Simulation summary

Calculations on gold(I) bromide (P4₂/ncm) with PBE+D3(BJ) yield a calculated smallest direct gap of 1.480 eV. With GLLB-SC, we obtain for BST50 (Amm2) a calculated smallest direct gap of 4.454 eV. In experiments on BaSrTi2O6 (alloy, Pm-3m), the smallest direct gap is 3.96 eV (film, optical transmittance). Calculations on MgSn2O5 (Cmcm) (at 5 GPa) with HSE06 hybrid DFT yield a calculated smallest direct gap of 3.872 eV. With DFT (PBE), we obtain for scandium nitride (Fm3̄m) (in the unit cell of InN) (remark: doubtful: the gap is so narrow that the bands may be crossed or inverted) a calculated smallest direct gap of 1.036 eV. In the lab, unstrained ScN (rock-salt, Fm-3m) shows a smallest direct gap of 2.1 eV. Calculations on tetragonal TlInSe2 (I4/mcm) with HSE06 hybrid DFT yield a calculated smallest direct gap of 1.210 eV. Experimentally, it has a smallest direct gap of 1.36 eV (TlSe type, single crystal, forbidden direct transition fit, optical absorption). Calculations on SiSSe (P3m1) with revPBE+D3 yield a calculated smallest direct gap of 1.513 eV. With HSE06@PBE, we obtain for Ge₂Y₂Te₅ (P3̄m1) ((0001) in-plane biaxial strain of +1.5%, no out-of-plane cell relaxation) a calculated smallest direct gap of 1.341 eV. With GLLB-SC, we obtain for Cd₂BeS₂Se (P3m1) a calculated smallest direct gap of 2.082 eV.